At the DFT-PBEsol level, Au5PdV2 in I4/mmm shows a volume of 16 Å³ per atom. When BaAl2O4 (P6322) is measured, the volume is 14.88 Å³/atom (diffraction). According to DFT-PBEsol, barium aluminate in P6_322 has a volume of 15 Å³ per atom. At the DFT-PBEsol level, Os6WNb in P-3m1 shows a volume of 15 Å³ per atom. According to PET-MAD-S 1.6 (machine-learned potential), LiRbH2Br3Cl in P1 has a volume of 27 Å³ per atom. At the DFT-PBEsol level, GaAl7Co6 in Pm shows a volume of 13 Å³ per atom. At the SevenNet-0 (machine-learned potential) level, Al2Y3N5 in Immm shows a volume of 13 Å³ per atom. According to MS-B86bl, GaAlIn6Ba in P4mm has a volume of 26 Å³ per atom. According to DFT-PBEsol, Li2BaSrSb2 in P-3m1 has a volume of 29 Å³ per atom. At the r2SCAN+rVV10 level, ZnNiCoZr in F-43m shows a volume of 13 Å³ per atom. At the PET-OMat-S (machine-learned potential) level, AgYSrSSe2 in Cmcm shows a volume of 25 Å³ per atom. At the DFT-PBEsol level, MoTa2W6Nb3 in Immm shows a volume of 16 Å³ per atom. According to rev-vdW-DF2, Ga3InTeSe2S in Pm has a volume of 27 Å³ per atom. At the SevenNet-0 (machine-learned potential) level, MnFeB8 in P2/m shows a volume of 7 Å³ per atom. At the PET-OMat-S (machine-learned potential) level, V3Ta3Si2 in R32 shows a volume of 15 Å³ per atom. According to DFT-HSE06, ZnRu2Nb in Immm has a volume of 14 Å³ per atom. According to PBEsol+D3(BJ), K4CdP2 in R-3m has a volume of 33 Å³ per atom.